PBE predicts that N2P2Sn3 in Pm has an average volume per atom of 20.8 Å^3/atom.
PBEsol gives BiFe2O6Ru in R3 (under 2.5 GPa pressure) (remark: not the ground state) an average volume per atom of 10.7 Å^3/atom.
PBEsol gives wurtzite ZnO in P63mc a G_VRH of 40.81 GPa, a Hill-averaged Young's modulus of 112.0 GPa, an elastic modulus C11 of 204.3 GPa, an elastic modulus C12 of 124.1 GPa and an elastic modulus C13 of 109.2 GPa. When ZnO (P63mc) is measured, the shear modulus is 46.3 GPa (wurtzite, single crystal, 298 K, Hill average from single-crystal constants, ultrasonic pulse), the Young's modulus is 123.5 GPa (bulk reference value, conventional grain size), the C11 is 210 GPa (single crystal), the C12 is 121.1 GPa (zincite, single crystal, 298 K) and the C13 is 105.1 GPa (single crystal).
LDA (VWN) predicts that h-BN in P6_3/mmc (biaxially strained by -0.75% in the (0001) plane) has a calculated direct band gap of 3.454 eV. In experiments on BN (hexagonal layered, P63/mmc), the smallest direct gap is 6.36 eV (film, 300 K, photocurrent excitation spectroscopy).